At the r²SCAN+D3(BJ) level, BrF₃ [No. 36] shows an atomic volume of 15.4 Å³ per atom. Measurements on BrF3 (Cmc21) find a volume of 16.07 Å³/atom (diffraction).
At the MACE-MPA-0 (machine-learned potential) level, AlAs₂Ga₃Sb₂ [No. 25] shows an enthalpy of formation of -0.25 eV atom⁻¹.
According to HSE06, MgZnTe2 [P-4m2] (-2.25% biaxial strain in the (001) plane, other dimensions held) has a calculated minimum vertical band gap of 2.798 eV.
At the PBEsol level, ScZr3 [P4/mmm] (on the lattice of YZr3) shows a lowest Γ-point phonon frequency excluding acoustic modes (imaginary reported as negative) of 76.91 cm-1, an e-ph resistivity at room temperature (I ∥ ab) of 92.95 uOhm cm, a phonon-limited electrical resistivity ρ_c at room temperature of 113.3 uOhm cm, an electron-phonon coupling constant λ of 1.290 and a mean free path of electrons at room temperature of 1.543 nm.
At the HSE06 level, C54 Si₂Ti (under biaxial strain of -1.6% in the (100) plane) shows a calculated band gap of 0.00 eV. In experiments on unstrained Si2Ti (Fddd), the band gap is 0 eV (a metal, no gap).
According to PET-OMat-S (machine-learned potential), GeIrTi [No. 187] (+0.75% uniaxial deformation along [0001]) (remark: without LO-TO splitting) has a highest Γ-point phonon frequency of 257 cm-1.
At the MN15-L level, ClMgO [No. 12] (remark: doubtful) shows a hole eff. mass (directional harmonic avg.) of 1.582 m_0.
At the PBEsol level, As₂Cd [No. 98] (under 4.5 GPa) shows an atomic volume of 22.7 Å³ per atom.
At the PBEsol level, Al₂AsIn₄N₅ [No. 156] shows an enthalpy of formation of -0.24 eV atom⁻¹.
According to WC, Al₄S₂SeTe₃ [No. 1] (remark: doubtful: it includes the strain energy of another functional's geometry) has a ΔH_mix relative to Al₂SSe₂ (Imm2) and Al₂STe₂ (Imm2) of 8.497 meV atom⁻¹.
According to optB88-vdW, LaO₃Y [No. 12] has an atomic volume of 15.1 Å³ per atom.
At the r²SCAN+D3(BJ) level, OSb₂Se₂ [No. 12] shows an enthalpy of formation of -0.66 eV atom⁻¹.